Simulation summary

| Crystal | Space group | Case | Method | Remark | Result | measured |
|---|---|---|---|---|---|---|
| HfMn | P-6m2 | - | DFT (PBE) | - | N(E) within ~0.4 eV of EF 1.056 states/eV per atom; maximum local spin moment 2.973 μB | - |
| AgC12 | P6/mmm | - | vdW-DF-cx | doubtful: it relaxed to a cell whose proportions differ from the given one's by over 8% | N(E) within ~0.4 eV of EF 0.130 states/eV per atom | - |
| GaB5P3As3 | P3m1 | uniaxial ε_[0001] = +1.5%, ε⊥ = 0 | DFT (PBEsol) | - | mean nearest-neighbour distance 2.050 angstrom; minimum first-shell distance around Ga 2.318 angstrom; longest Ga–neighbour distance in the first coordination sphere 2.446 angstrom | - |
| Ca3HfTiO7 | I4mm | - | MACE-MPA-0 (machine-learned potential) | - | frequency of the lowest Γ-point optical mode (negative values denote imaginary frequencies) -144.9 cm⁻¹ | - |
| rhombohedral Ni3Se2 | R32 | - | DFT (PBE) | - | volume per atom 15.3 Å^3/atom | volume 15.21 Å³/atom (diffraction) |
| TiNiSi | F-43m | (110) in-plane biaxial strain of -3.6%, no out-of-plane cell relaxation | DFT (PBE) | - | theoretical Eg (direct) 1.073 eV | - |
| ScInO3 | P63/mmc | - | GW (G0W0 from PBEsol) | - | theoretical band gap Eg 3.36 eV | - |
| Pb2RuMnO6 | I4/m | - | PBE+U | - | net spin moment 0.15 μB per atom | - |